Simulation summary

HSE06 hybrid DFT gives SrCuBi (No. 194) a computed band gap of 0.19 eV.

HSE06 hybrid DFT gives a (110) slab of RhCo (No. 141) (10.2 Å film) a D(E) averaged from about 0.2 eV below to about 0.2 eV above EF of 0.401 states/eV per atom, a spin polarization around the Fermi energy of -49.47 % and a maximum spin magnetic moment on a single atom of 2.394 μB.

r2SCAN+D3(BJ)-ATM predicts that the (10-10) surface of RhZn2Al6 (P-62m) (12.3 Å film) has a computed band gap of 0.00 eV.

DFT (PBEsol) predicts that CoNi (No. 166) has an atomic volume of 10.4 A^3/atom.

r2SCAN meta-GGA gives a neutral Mo vacancy (site 1 of 2) in NbWMo2C2 (P21) (24-atom cell) an average outward relaxation of the first-neighbor shell around the defect of -0.033 Å and a max. displacement of host atoms of 0.157 Å.

DFT (PBEsol) gives C(i)^{0} in NbWCo6 (No. 187) (24-atom cell, from the pure elements) an energy of formation of 0.67 eV.

HSE06 hybrid DFT predicts that a slab cut parallel to the (100) plane of Rh4Ni5 (about 8 Å thick ({110} on the underlying cubic axes), with Pt for the outermost Ni) (remark: doubtful) has a work function of 4.42 eV.

MS-PBEl gives Cu2SiSSe2 (No. 36) a mh* (harmonic average over directions) of 0.707 mₑ.

r2SCAN meta-GGA predicts that FeB-type titanium monoboride has a D(E) averaged from about 0.4 eV below to about 0.4 eV above EF of 0.493 states/eV per atom.

HSE06 hybrid DFT gives a (100) film of V3C (about 8 Å thick, with W for the outermost V) a work function of 4.83 eV.

PET-OMAD-S (machine-learned potential) predicts that a (101) slab of Y5RuCu4 (No. 123) (10.0 Å film) has a surface energy per unit area of 1.39 J/m2.

AM05 predicts that Mg(Na) in NaC (sodium carbide) (No. 71) (1 in 16) (remark: doubtful) has a net magnetic moment of the simulation cell (spin only) of 0.000 μB and a maximum spin magnetic moment on a single atom of 0.000 μB.

HSE06 hybrid DFT predicts that Nb(Ag)^{0} in NbCo4Ag (No. 216) (24-atom cell) has a D(E) averaged from about 0.4 eV below to about 0.4 eV above EF of 0.379 states/eV per atom, a spin polarization around the Fermi energy of -10.02 %, a net magnetic moment of the simulation cell (spin only) of 30.29 μB and a maximum spin magnetic moment on a single atom of 2.122 μB.

PET-OMat-S (machine-learned potential) predicts that a (10-10) slab of YZrP2 (No. 166) (8.8 Å film) has a surface energy per unit area of 1.66 J/m2.

r2SCAN-L gives In(Si) (site 1 of 5) in VCo2NiSi5 (No. 156) (1 in 20) a D(E) averaged from about 0.4 eV below to about 0.4 eV above EF of 0.328 states/eV per atom.

DFT (PBEsol) gives GaBiV2O8 (No. 2) a heat of formation of -2.07 eV/atom.

DFT (PBEsol) gives the (010) surface of Au4ZnGe (Fddd) (6.7 Å film) an avg. NN distance rNN of 2.676 Å, an extent of the slab's atomic coordinates along the surface normal of 4.676 Å and a closest atom–atom distance of 2.667 Å.

PET-OMat-S (machine-learned potential) predicts that a (100) slab of Rb4GaI5 (No. 79) (5.6 Å film) has a surface energy per unit area of 0.09 J/m2.

r2SCAN meta-GGA predicts that Cu2InS3 (No. 8) has an a-axis lattice constant of 6.604 Å, a cell parameter along the b axis of 11.55 Å, a unit-cell edge length c of 3.825 Å, a mass density of 4.721 g/cm³, an avg. NN distance rNN of 2.312 Å and an In–neighbour distance averaged over the 4 closest atoms of 2.483 Å.

r2SCAN meta-GGA predicts that La2Pt2In (No. 127) has a computed band gap of 0.00 eV.

r2SCAN+rVV10+SOC predicts that Co3Pt2NiSi3 (P3m1) has a D(E) averaged from about 0.4 eV below to about 0.4 eV above EF of 0.588 states/eV per atom.

DFT (PBEsol) predicts that W(La) in delafossite LaCuO2 (No. 166) (1 in 8) has a substitution energy of 7.39 eV.

HISS predicts that a (001) slab of SnS (tin monosulfide) (No. 19) (13.9 Å film) has a computed band gap of 1.85 eV. In experiments on bulk SnS (Pnma), the band gap is 1.01 eV (powder, diffuse reflectance spectroscopy).

DFT (PBEsol) predicts that the (10-10) surface of Cd5ZnSe6 (P31m) (6.4 Å film) has a CBM depth below vacuum of 4.04 eV.

HSE06 hybrid DFT predicts that a (100) slab of Ga3PAs2 (No. 5) (5.9 Å film) has an IP of 5.52 eV.

r2SCAN+SOC predicts that a (110) slab of ErAg2In (No. 225) (4.9 Å film) has a work function of 3.33 eV.

HSE03 gives YSc3Al4 (No. 229) a D(E) averaged from about 0.4 eV below to about 0.4 eV above EF of 0.383 states/eV per atom.

DFT (PBEsol) gives Sr8Sn4PO15 (No. 35) (remark: doubtful: the moment doesn't fit the electron count, so bands are partly filled on this k-mesh) a maximum spin magnetic moment on a single atom of 0.323 μB.

r2SCAN meta-GGA gives Ba3AsPS8 (No. 156) a heat of formation of -1.41 eV/atom.

PET-MAD-S 1.6 (machine-learned potential) predicts that ordered CdS0.2Se0.8 (No. 119) has a softest optical mode frequency at q = 0 (negative if unstable) of 34.69 1/cm.

HISS+SOC gives a slab cut parallel to the (100) plane of BaNi2Si (about 10 Å thick, with Ca for the outermost Ba) a work function of 3.59 eV.

DFT (PBEsol) gives Al substituting for Fe in Fe2PtNi (I4/mmm) (1 in 16) an a-axis lattice constant of 3.641 Å, a unit-cell edge length c of 7.338 Å, a doped-site bond distance d_avg, averaged over the 12 nearest neighbours of 2.606 Å and a lattice volume change on a per-atom basis of 0.280 %.